27R-SiC [R3m] was studied in GFN1-xTB (tight binding), where its volume equals 11.3 Å^3/atom. In experiments on SiC (R3m), the volume is 10.34 Å³/atom (27-layer polytype, diffraction). BaCu2Bi4 [Cmmm] was studied in rev-vdW-DF2, where its volume equals 28.1 Å^3/atom. RuNi₇Ge₄ [P3̄m1] was studied in r²SCAN, where its volume equals 11.8 Å^3/atom. Within HSE, Ti₃SiB [Cmcm] (at 4 gigapascals) is found to have a volume of 13.7 Å^3/atom. Within HSE, Ba₄SbTe₂I [Fmmm] is found to have a volume of 44.4 Å^3/atom. Within GGA-PBEsol, Mo₂S₃ [P2₁/m] ((001) plane strained biaxially by +1.5%) is found to have a volume of 16.2 Å^3/atom. When unstrained Mo2S3 (P21/m) is measured, the volume is 16.48 Å³/atom (diffraction). Sr₃N₂ [P3̄m1] was studied in GGA-PBEsol, where its volume equals 24.3 Å^3/atom. Cd₃Pb₃Se₂Te₄ [Cm] was studied in r²SCAN, where its volume equals 34.3 Å^3/atom. Within PET-OMAD-S (machine-learned potential), YTiPt₂ [P4/mmm] is found to have a volume of 18.0 Å^3/atom. Within r²SCAN, Zr₂W₃Cr [R3̄m] is found to have a volume of 17.6 Å^3/atom. AuPd₃ [Cmmm] (at 6 gigapascals) was studied in GGA-PBEsol, where its volume equals 14.7 Å^3/atom. Within PET-MAD-S 1.6 (machine-learned potential), Ta4Mo3 [I4/mmm] (-1% uniaxial strain along [100]) is found to have a volume of 16.9 Å^3/atom.